Simulation summary

In experiments on HfO2 (monoclinic, P21/c), the smallest direct gap is 5.61 eV (powder, 300 K, diffuse reflectance). According to GW (G0W0@PBE), t-HfO2 has a calculated minimum vertical band gap of 6.393 eV. At the GLLB-SC level, trigonal Bi2Mg2Ca (space group #164) shows a calculated minimum vertical band gap of 1.421 eV. According to HSEsol, trigonal YLaO3 (space group #164) has a calculated minimum vertical band gap of 5.417 eV. At the HSE06@PBE level, trigonal GaIn3S4 (space group #156) shows a calculated minimum vertical band gap of 1.513 eV. According to GW (G0W0@PBE), brucite MgH2O2 (+6.75% shear strain between [0001] and [1-100]) has a calculated minimum vertical band gap of 7.410 eV. According to HSE06@PBE, trigonal ZnSiCS (space group #156) (on the lattice of CdSiCS) has a calculated minimum vertical band gap of 1.557 eV. Experiment gives unstrained ZnGa2Se4 (defect chalcopyrite, I-4) a band gap of 2.2 eV (298 K, approximate). According to GLLB-SC, defect chalcopyrite ZnGa2Se4 (space group I-4) (+3% biaxial strain in the (001) plane, other dimensions held) has a calculated minimum vertical band gap of 2.183 eV. According to PBE0@PBE, hexagonal Sn2Mo (space group #180) (remark: doubtful: the step to a band edge, which was taken from another method's bands, may not hold here) has a calculated minimum vertical band gap of 1.379 eV.